DFT results

BEEF-vdW run on ZnCuPt2 in #225 finished: average volume per atom = 14.4 Å^3/atom
r2SCAN meta-GGA run on GaBN2 in #8 finished: average volume per atom = 8.5 Å^3/atom
r2SCAN+rVV10 run on CuAgLa2 in #38 finished: average volume per atom = 26.4 Å^3/atom
HSE06 hybrid DFT run on Al3Ir3Zr2HfMg3 in #44 finished: average volume per atom = 16.4 Å^3/atom
DFT (PBEsol) run on GeSiC in #156, -3% uniaxial strain parallel to [0001] finished: average volume per atom = 13.7 Å^3/atom
HSE06 hybrid DFT run on Al2GaYN4 in #25 finished: average volume per atom = 12.3 Å^3/atom
DFT (PBEsol) run on YLaSe3 in #62 finished: average volume per atom = 27.3 Å^3/atom
PET-OMat-S (machine-learned potential) run on CuAuBa in #187 finished: average volume per atom = 27.2 Å^3/atom
PET-MAD-S 1.6 (machine-learned potential) run on Ga2In2Ba in #139, ε_biax = +3.6% in the (110) plane finished: average volume per atom = 27.1 Å^3/atom
DFT (PBEsol) run on Ca4GeP in #123 finished: average volume per atom = 27.7 Å^3/atom
PET-OMAD-S (machine-learned potential) run on ordered CuTe0.5S0.5 in #36 finished: average volume per atom = 19.8 Å^3/atom
DFT (PBEsol) run on Pb3HgSTe3 in R3m finished: average volume per atom = 29.7 Å^3/atom
MN15 run on tetragonal ZrOS finished: average volume per atom = 13.4 Å^3/atom [measured: ZrOS (P213): volume = 15.40 Å³/atom (diffraction)]
CHGNet 0.3.0 (machine-learned potential) run on VBiPbO5 in #2 finished: average volume per atom = 17.0 Å^3/atom
r2SCAN+D3(BJ)-ATM run on SrAuAs in Cmcm finished: average volume per atom = 24.4 Å^3/atom
DFT (PBEsol) run on AlIn2BAs4 in #38, ε_biax = +1.5% in the (001) plane finished: average volume per atom = 23.0 Å^3/atom